GaSe (R3m): calculated and measured properties

Band gap. Measurements give 2.0 eV and 2.1 eV (Photoluminescence). Calculations give 2.28 eV with hybrid DFT (HSE06).